Formula & Space group & System & Functional & Remark & Result & lab value \\
\hline
Mg$_2$CdO$_3$ & P$\bar{3}$m1, trigonal & - & PBEsol & doubtful & reciprocal of the direction-averaged inverse hole effective mass 0.941 m_e & - \\
WGeSi & I4mm & - & r²SCAN & - & DOS at E$_F$ 0.077 states/eV per atom & - \\
orthorhombic magnesium silicon nitride & - & +2.4% uniaxial strain parallel to [010] & PBEsol & - & atomic volume 11 Å³/atom & - \\
Ba$_2$Fe$_4$P$_3$Br$_3$ & Amm2, orthorhombic & +3% uniaxial strain parallel to [100] & PBEsol & - & cell length a 5.330 angstrom; b-axis length 7.634 angstrom; unit-cell edge length c 13.11 angstrom; density 5.171 g/cm^3; mean nearest-neighbour distance 2.472 angstrom; minimum distance from P to its nearest neighbors 2.232 angstrom & - \\
MgAl2S4 & Fd-3m & - & PBEsol & - & VRH shear modulus G 35.18 GPa; VRH-averaged elastic modulus E 92.74 GPa; second-order elastic constant C$_{11}$ 109.0 GPa; second-order elastic constant C$_{12}$ 72.88 GPa; second-order elastic constant C$_{44}$ 54.82 GPa & - \\
ordered GeS$_{0.5}$Te$_{0.5}$ & Pm, monoclinic & (100)-plane biaxial strain: +1.6% & PBE & - & ⟨σ$_∥$⟩ (tension positive) 0.728 GPa; reciprocal of the direction-averaged inverse hole effective mass 0.836 m_e & - \\
BaCaHf2O6 & Amm2 & - & LDA & - & lowest optical phonon frequency at Γ (imaginary shown as negative) -98.42 cm⁻¹ & - \\
RbLiTa$_2$O$_6$ & Pmm2, orthorhombic & - & PBEsol & - & theoretical bandgap 2.1 eV & - \\
KCO$_2$ & Pbam, orthorhombic & +1.5% shear, axes [010] and [001] & PBEsol & doubtful & reciprocal of the direction-averaged inverse hole effective mass 2.952 m_e & - \\
Sr$_2$ZrTiO$_6$ & Fm$\bar{3}$m, cubic & - & PBEsol & - & density 5.292 g/cm^3; mean nearest-neighbour distance 2.135 angstrom; cell length a 8.016 angstrom; average distance from the Sr site to its 8 nearest neighbors 2.835 angstrom & - \\
SnCdSSe & - & atomically thin sheet & PBEsol & - & electron affinity χ 3.7 eV & - \\
ordered Mg$_{0.5}$Zn$_{0.5}$O & R3m, rhombohedral & (0001)-plane biaxial strain: +2% & PBE & - & out-of-plane strain ε$_⊥$ for the (0001) orientation -1.339 % & - \\
wurtzite aluminum monophosphide & P6$_3$mc, hexagonal & +1% uniaxial strain parallel to [11$\bar{2}$0] & HSE06 & - & theoretical min. direct gap 3.137 eV & unstrained AlP (F-43m): smallest direct gap 3.62 eV (experimental value from Madelung's handbook) \\
ClF3 & Cmc21 & - & PBEsol+D3(BJ) & - & reciprocal of the direction-averaged inverse hole effective mass 3.578 m_e & - \\
beta-gallium monosulfide & - & - & PBE+D3(BJ) & - & atomic volume 21 Å³/atom & volume 21.57 Å³/atom (diffraction) \\
Ge3Sn3N8 & R-3m & +2% biaxial strain in the (11-20) plane, other dimensions held & HSE06@PBE & - & theoretical min. direct gap 1.245 eV & - \\
CrGeTe3 & R-3 & on the lattice of CrSiTe3 & r2SCANh & - & magnetic moment per atom 0.6 μB/atom & unstrained CrGeTe3 (layered van der Waals honeycomb, R-3): saturation moment per atom 0.6 μB (single crystal, 2 K, isothermal magnetization) \\
ordered Mo$_{0.5}$W$_{0.5}$S$_2$ & - & atomically thin sheet, biaxially strained in plane by +3% & PET-MAD-S 1.6+D3(BJ) (machine-learned potential) & without LO-TO splitting & top zone-centre optical mode 411 cm⁻¹ & - \\
TaMoSe$_3$Te & P3m1, trigonal & - & PBE+D3(BJ) & - & N(E) within ~0.4 eV of E$_F$ 0.404 states/eV per atom; spin polarisation in the vicinity of the Fermi level -3.02 %; maximum site-projected spin moment 0.255 Bohr magnetons & - \\
CdHg2Te3 & C2 & - & PBE & - & lowest optical phonon frequency at Γ (imaginary shown as negative) 17.14 cm⁻¹ & - \\
InGe & Pm-3m & - & PBEsol+SOC & - & N(E) within ~0.2 eV of E$_F$ 0.485 states/eV per atom; average electron speed at the Fermi level 12.23 10⁵ m/s & - \\
GeIn$_3$SbSe$_7$ & P3m1, trigonal & (0001)-plane biaxial strain: -1.5% & rVV10 & doubtful: the gap is so narrow that the bands may be crossed or inverted & theoretical min. direct gap 0.545 eV & - \\
germanium(II) sulfide (GeS) & P6$_3$/mmc, hexagonal & - & PET-MAD-S 1.6 (machine-learned potential) & - & formation energy -0.1 eV atom⁻¹ & GeS (Pnma): formation enthalpy -69 kJ/mol (298 K) \\
ZnBiSbTe$_4$ & - & atomically thin sheet & LDA & - & electron affinity χ 4.6 eV & - \\
WMoN2 & P-6m2 & P-6m2 order with 6% unlike pairs & PET-OMAD-S (machine-learned potential) & - & formation energy -0.5 eV atom⁻¹ & - \\
MnZnTe$_2$ & Cm, monoclinic & (010)-plane biaxial strain: +0.75% & PBE & - & cell length a 7.578 angstrom; b-axis length 4.376 angstrom; unit-cell edge length c 7.725 angstrom; density 5.151 g/cm^3; mean nearest-neighbour distance 2.686 angstrom; minimum distance from Zn to its nearest neighbors 2.683 angstrom & - \\
Ca$_3$SiO & Pm$\bar{3}$m, cubic & - & r²SCAN & - & atomic volume 21 Å³/atom & Ca3SiO (Pnma): volume 20.98 Å³/atom (diffraction) \\
Sr$_2$PbGeO$_6$ & P4/mmm, tetragonal & - & MACE-MPA-0 (machine-learned potential) & - & atomic volume 14 Å³/atom & - \\
TaNbO$_5$ & Pm, monoclinic & +2% (010) biaxial strain, out-of-plane dimension fixed & CHGNet 0.3.0 (machine-learned potential) & doubtful & strain energy 16.08 meV/atom; ⟨σ$_∥$⟩ (tension positive) 7.410 GPa & - \\
InGaAlAs3 & P3m1 & - & PBEsol & - & VRH shear modulus G 34.97 GPa; VRH-averaged elastic modulus E 88.86 GPa; second-order elastic constant C$_{11}$ 116.0 GPa; second-order elastic constant C$_{12}$ 40.15 GPa; second-order elastic constant C$_{13}$ 34.79 GPa & - \\
WSe3 & Pm-3m & - & PBE & - & N(E) within ~0.2 eV of E$_F$ 0.761 states/eV per atom & - \\
ordered W$_{0.5}$Mo$_{0.5}$Se$_2$ & Pmmn, orthorhombic & +1% axial strain along [010] at fixed cross-section & GFN1-xTB (tight binding) & without LO-TO splitting & top zone-centre optical mode 305 cm⁻¹ & - \\